- Sb2S2Te (I41md): LDA (remark: doubtful: it relaxed to a cell whose proportions differ from the given one's by over 8%) volume 27.7 A^3/atom
- GeSi2 (P3m1), -1% strain applied along the [0001] axis: GFN1-xTB (tight binding) (remark: without LO-TO splitting) highest Γ-point phonon frequency 440 cm^-1
- MgGeN2 (R-3m), +2% equibiaxial strain in (0001), other strain components zero: GGA-PBEsol min. optical phonon freq. at Γ (imag. as negative) 197.3 cm^-1, average electronic part of the relative permittivity 6.655, orientationally averaged refractive index in the long-wavelength limit 2.580, Δn (ne − no) -0.244
- cubic PbTiO3 (Pm-3m): WC volume 12.1 A^3/atom [measured: PbTiO3 (P4mm): volume = 12.62 Å³/atom (298 K, diffraction)]
- InAgHf2O6 (I-42m): SevenNet-0 (machine-learned potential) volume 13.0 A^3/atom
- Hf2MnCo (I4/mmm): r²SCAN (remark: doubtful: the average over energy may be far from the value at the Fermi level itself, and can even change the other way) near-Fermi-level density of states (DOS, window half-width ≈ 0.4 eV) 0.498 states/eV per atom
- Co4NiSi10 (R-3m), ε_biax = +3% in the (0001) plane: GGA-PBEsol volume 13.1 A^3/atom
- YGa3O6 (R3), ε_biax = -2% in the (0001) plane: GGA-PBE electron band mass 0.29 m_0
- Be5Fe2Al4 (C2/m), ε_biax = -1.2% in the (001) plane: GGA-PBE lattice parameter a 7.445 Å, unit cell dimension b 4.320 Å, c lattice constant 7.853 Å, density 3.595 g/cm³, average nearest-neighbor distance 2.289 Å, shortest bond length from Al to its first coordination sphere 2.456 Å
- Fe2MnPd3Ni2 (Pmmm): LDA (remark: not the ground state) density 10.42 g/cm³, average nearest-neighbor distance 2.518 Å, lattice parameter a 3.583 Å, unit cell dimension b 3.697 Å, c lattice constant 7.259 Å, average nearest-neighbor distance at the 12-coordinate Mn site 2.538 Å
- Hf2Zr2S3Se5 (P3m1), ε_biax = +2% in the (0001) plane: HSE06@PBE calculated minimum direct band gap 2.043 eV
- TaNbC2 (Cm): MACE-MPA-0 (machine-learned potential) Voigt–Reuss–Hill shear modulus 84.48 GPa, isotropic Young's modulus in the Voigt–Reuss–Hill (VRH) scheme 232.5 GPa, Poisson's ratio (Voigt–Reuss–Hill average) 0.376, polycrystalline longitudinal elastic wave velocity vl 6.350 km s⁻¹, shear sound speed (polycrystalline) 2.831 km s⁻¹, Debye temperature from elastic wave velocities 418.5 K
- PbCaTi2O6 (P4/mmm): MACE-MPA-0 (machine-learned potential) volume 12.2 A^3/atom
- InGa2AlSe6 (R3): LDA volume 21.5 A^3/atom
- NaCuSe (P4/nmm): GGA-PBEsol volume 18.4 A^3/atom [measured: volume = 19.11 Å³/atom (diffraction)]
- Ca6TiO8 (Fm-3m): SevenNet-0 (machine-learned potential) polycrystalline longitudinal elastic wave velocity vl 7.560 km s⁻¹, shear sound speed (polycrystalline) 4.374 km s⁻¹, Debye temperature from elastic wave velocities 595.2 K
- beta-Ge3N4 (P63/m): PET-OMat-S (machine-learned potential) volume 12.7 A^3/atom
- HfTiO4 (Pmmm): rSCAN volume 11.4 A^3/atom
- BaMgZrTiO6 (F-43m): PBE+U electron band mass 0.34 m_0
- LiZnP (F-43m), +2% biaxial strain in the (001) plane: GGA-PBEsol static k value 16.1 [measured: unstrained LiZnP (zincblende, F-43m): static permittivity = 9.6]
- Ga2SbBi (P4mm): vdW-DF2 (remark: doubtful: it includes the strain energy of another functional's geometry) formation energy from the elements 0.24 eV per atom
- AgI-IV, ε_biax = +1.5% in the (001) plane: PBE+D3(BJ) min. optical phonon freq. at Γ (imag. as negative) 27.80 cm^-1
- LaH2F (P6/mmm), +1.6% strain applied along the [11-20] axis: SevenNet-0 (machine-learned potential) E_strained − E_unstrained 1.351 meV per atom, σ (uniaxial, tension positive) 1.556 GPa
- NaFe2O3 (P-3m1), +0.75% uniaxial strain along [1-100]: GGA-PBE (remark: not the ground state) largest single-site spin moment (m_max) 3.640 μB, E_strained − E_unstrained 0.309 meV per atom, σ (uniaxial, tension positive) 1.266 GPa